{"compound": "Li2ZnSnS4", "space_group": "I-42m, #121", "method": "DFT-LDA", "me* [m_e]": 0.24}
{"compound": "WMoAl2", "space_group": "Cmmm", "method": "MS2", "atomic volume [Å³ per atom]": 15.2}
{"compound": "TiCu3Al2", "space_group": "P4/mmm, #123", "method": "PBEsol+SOC", "net spin moment [μB per atom]": 0.12}
{"compound": "Sr3CaBr8", "space_group": "I4/mmm, #139", "system": "under uniaxial strain of +3% in the [001] direction", "method": "WC", "calculated VBM–CBM gap [eV]": 4.17}
{"compound": "Ag5BrI4", "space_group": "I4/mmm, #139", "method": "GGA-PBEsol", "θD^el [K]": 154.6}
{"compound": "RuLiZn2", "space_group": "P4/mmm, #123", "method": "DFT-LDA", "lowest zone-centre optic mode frequency (negative when imaginary) [1/cm]": 121.5}
{"compound": "anti-ReO3 copper(I) nitride", "system": "(001)-plane biaxial strain: +1.5%", "observed": "unstrained Cu3N (Pm-3m): volume 13.87 Å³/atom (diffraction)", "method": "HSE", "atomic volume [Å³ per atom]": 14.2}
{"compound": "PbCdSn2Se4", "space_group": "C2/m, #12", "system": "(010)-plane biaxial strain: +3%", "method": "HSE", "unit-cell edge length a [Å]": 14.37, "lattice parameter b [Å]": 4.162, "unit-cell parameter c [Å]": 7.619, "density ρ [g/cm^3]": 6.468, "average nearest-neighbor distance ⟨dNN⟩ [Å]": 2.890, "minimum first-shell distance around Pb [Å]": 3.064}
{"compound": "CaLa2VO6", "space_group": "R-3, #148", "method": "M06-SX", "calculated VBM–CBM gap [eV]": 3.55}
{"compound": "Ca2HfNbN4", "space_group": "P2/m", "method": "GGA-PBEsol", "θD^el [K]": 656.5}
{"compound": "CaBePH", "space_group": "P3m1, #156", "method": "DFT-LDA", "calculated VBM–CBM gap [eV]": 0.96}
{"compound": "CuCNS", "space_group": "P6_3mc, #186", "system": "(10-10)-plane biaxial strain: +1%", "method": "r²SCAN+D3(BJ)-ATM", "ε∞ (isotropic average)": 4.567, "polarization-averaged long-wavelength refractive index": 2.137}
{"compound": "Ca3AlO", "space_group": "Pm-3m, #221", "method": "SOGGA", "N(E) within ~0.2 eV of EF [states/eV per atom]": 0.701}
{"compound": "Al4SiC4", "space_group": "P6_3mc, #186", "system": "(0001)-plane biaxial strain: -1.5%", "method": "HSE", "lowest zone-centre optic mode frequency (negative when imaginary) [1/cm]": 84.30}
{"compound": "InSeH", "space_group": "P1, #1", "method": "MACE-MPA-0+D3(BJ) (machine-learned potential)", "remark": "doubtful; without LO-TO splitting", "highest phonon wavenumber at q = 0 (without LO–TO splitting) [1/cm]": 4207}
{"compound": "HgScAu2Si2", "space_group": "P-6m2", "system": "+4.5% biaxial strain in the (0001) plane", "method": "PET-OMAD-S (machine-learned potential)", "remark": "without LO-TO splitting", "highest phonon wavenumber at q = 0 (without LO–TO splitting) [1/cm]": 282}
{"compound": "Zr2Ti2BiSb", "space_group": "I4mm, #107", "method": "PBEsol+DMFT", "calculated VBM–CBM gap [eV]": 0.00}
{"compound": "AgCuHgPbSe4", "space_group": "I-4, #82", "method": "BEEF-vdW", "formation energy [eV per atom]": -0.16}
{"compound": "Mg2ZrRh4In", "space_group": "P4/mmm, #123", "method": "GGA-PBEsol", "Voigt–Reuss–Hill shear modulus [GPa]": 75.51, "Young's modulus E in the Hill approximation [GPa]": 195.8, "C11 [GPa]": 263.4, "C12 [GPa]": 95.18, "C13 [GPa]": 122.3, "C33 [GPa]": 237.2}
{"compound": "VRhPtZn", "space_group": "I-4m2, #119", "method": "r²SCAN+D3(BJ)-ATM", "net spin moment [μB per atom]": 0.23}
{"compound": "Ta3Cr", "space_group": "P4/mmm, #123", "system": "(100)-plane biaxial strain: +1%", "method": "r²SCAN", "atomic volume [Å³ per atom]": 16.5}
{"compound": "NiAs-type titanium arsenide", "system": "[11-20], [1-100] shear strain component = +1.5%", "method": "rMS-RPBEl", "N(E) within ~0.2 eV of EF [states/eV per atom]": 0.759, "average electron speed at the Fermi level [10⁵ m/s]": 3.162, "strain energy per atom [meV/atom]": 0.662, "shear stress σs [GPa]": 0.787}
{"compound": "NbPt6Sn", "space_group": "P4/mmm, #123", "method": "WC", "N(E) within ~0.2 eV of EF [states/eV per atom]": 0.662}
{"compound": "BaAlGa2Si", "space_group": "I4mm", "method": "PET-MAD-S 1.6 (machine-learned potential)", "formation energy [eV per atom]": -0.38}